{"formula": "NaSrZrBiO6", "sg": "F-43m", "xc": "DFT (r2SCAN)", "volume per atom [Å^3/atom]": 14.1}
{"formula": "Mo3Pt5", "sg": "Pmm2, #25", "xc": "AM05", "D(E) averaged from about 0.2 eV below to about 0.2 eV above EF [states/eV per atom]": 0.894}
{"formula": "Mg2ZnAl", "sg": "P4mm, #99", "xc": "DFT (PBEsol)", "min. optical phonon freq. at Γ (imag. as negative) [cm⁻¹]": 116.0}
{"formula": "Au2HgSiSe3Te", "sg": "Cm, #8", "xc": "rMS-RPBEl", "remark": "doubtful: it includes the strain energy of another functional's geometry", "formation enthalpy [eV/atom]": -0.06}
{"formula": "C6H18N8O6S2", "sg": "P-1", "observed": "volume 9.19 Å³/atom (100 K, diffraction)", "xc": "r2SCAN+D3(BJ)", "remark": "doubtful: the cell isn't fully relaxed", "volume per atom [Å^3/atom]": 8.9}
{"formula": "MgLa2ZrO6", "sg": "R-3, #148", "case": "+1.5% biaxial strain in the (0001) plane", "xc": "DFT (PBEsol)", "strong-absorption onset (α = 10 μm⁻¹) [eV]": 4.594, "optical reflectance for 589 nm light [%]": 15.84, "RI at 589 nm": 2.322, "589 nm extinction coefficient": 0.000, "RI at 193 nm": 2.515, "193 nm extinction coefficient": 1.064}
{"formula": "CuAlS2", "sg": "P42/m", "observed": "CuAlS2 (I-42d): hole mass 1.1 m_e (single crystal, heavy holes, topmost valence band V1, from exciton translation mass 1.0-1.3, exciton reflectivity analysis)", "xc": "DFT (PBEsol)", "direction-averaged hole mass mh (harmonic mean) [mₑ]": 0.988, "Hill shear modulus [GPa]": 7.62, "isotropic Young's modulus in the Voigt–Reuss–Hill (VRH) scheme [GPa]": 19.34, "second-order elastic constant C11 [GPa]": 20.38, "second-order elastic constant C12 [GPa]": 6.69}
{"formula": "Ti3Sn", "sg": "Pm-3m, #221", "case": "+1.2% biaxial strain in the (110) plane", "observed": "unstrained Ti3Sn (P63/mmc): density 6 g/cm³", "xc": "DFT (r2SCAN)", "ρ_calc [g/cc]": 5.973, "mean nearest-neighbour distance [angstrom]": 2.917, "min. Sn–1NN distance [angstrom]": 2.917, "d_max from Sn to its first coordination shell [angstrom]": 2.973, "lattice strain Δd/d0 of the (110) planes [%]": -0.691}
{"formula": "GaAl5P5As", "sg": "P3m1", "case": "-2.4% biaxial strain in the (0001) plane", "xc": "PET-OMAD-S (machine-learned potential)", "strain energy Es [meV/atom]": 13.27, "avg. in-plane stress (+ = tension) [GPa]": -4.376}
{"formula": "C8H20AsLiO4", "sg": "C2/c, #15", "case": "at 6 GPa", "xc": "r2SCAN+D3(BJ)", "min. optical phonon freq. at Γ (imag. as negative) [cm⁻¹]": 44.84}
{"formula": "SrCdSSe", "sg": "R3m, #160", "xc": "SCAN+rVV10", "formation enthalpy [eV/atom]": -1.50}
{"formula": "Y3MoO6", "sg": "R-3, #148", "case": "+2% biaxial strain in the (10-10) plane", "xc": "DFT (r2SCAN)", "remark": "doubtful: a missing or small moment may come from starting with too little spin, or none", "D(E) averaged from about 0.4 eV below to about 0.4 eV above EF [states/eV per atom]": 0.481, "strain energy Es [meV/atom]": 0.236, "avg. in-plane stress (+ = tension) [GPa]": 1.510}
{"formula": "TiWIrCu", "sg": "Pm, #6", "xc": "hybrid DFT (HSE06)", "computed E_gap [eV]": 0.00}
{"formula": "GeSiO4", "sg": "P-42_1m, #113", "case": "-0.8% biaxial strain in the (001) plane", "xc": "rigid-ion Morse (force field)", "volume per atom [Å^3/atom]": 8.8}
{"formula": "In2GaSe2S", "sg": "P3m1, #156", "xc": "GLLB-SC", "computed Eg (direct) [eV]": 1.427}
{"formula": "Ti2Rh2CoCuAl2", "sg": "P-4m2, #115", "xc": "hybrid DFT (HSE06)", "volume per atom [Å^3/atom]": 13.6}
{"formula": "La2Cu2O5", "sg": "Pbam, #55", "xc": "r2SCAN+SOC", "D(E) averaged from about 0.4 eV below to about 0.4 eV above EF [states/eV per atom]": 0.238}
{"formula": "bcc Sn", "sg": "Im-3m", "case": "at 1.5 GPa", "observed": "Sn (white (β), I41/amd) at ambient pressure: density 7.28 g/cm³ (298 K)", "xc": "DFT (r2SCAN)", "unit-cell parameter a [angstrom]": 3.739, "ρ_calc [g/cc]": 7.544, "mean nearest-neighbour distance [angstrom]": 3.238, "min. Sn–1NN distance [angstrom]": 3.238, "d_max from Sn to its first coordination shell [angstrom]": 3.238, "volumetric change [%]": -2.750}
{"formula": "Cd2MnPN4", "sg": "Fmm2, #42", "xc": "DFT (r2SCAN)", "volume per atom [Å^3/atom]": 12.5}
{"formula": "C16H4F6P2Te2", "sg": "P-1", "xc": "r2SCAN+rVV10", "formation enthalpy [eV/atom]": -0.26}
{"formula": "CoIrCuZn", "sg": "F-43m, #216", "xc": "DFT (LDA)", "total magnetic moment per atom [μ_B/atom]": 0.51}
{"formula": "LaAsS", "sg": "Pnma, #62", "xc": "vdW-DF3-opt2", "remark": "doubtful: it includes the strain energy of another functional's geometry", "formation enthalpy [eV/atom]": -1.79}
{"formula": "C6H8N2O2Se", "sg": "P21/c", "case": "on the lattice of C6H8N2O2S", "xc": "r2SCAN+D3(BJ)", "direction-averaged hole mass mh (harmonic mean) [mₑ]": 4.099}
{"formula": "ZrTi3N2", "sg": "Imma, #74", "xc": "v2-sregTM", "D(E) averaged from about 0.4 eV below to about 0.4 eV above EF [states/eV per atom]": 0.507}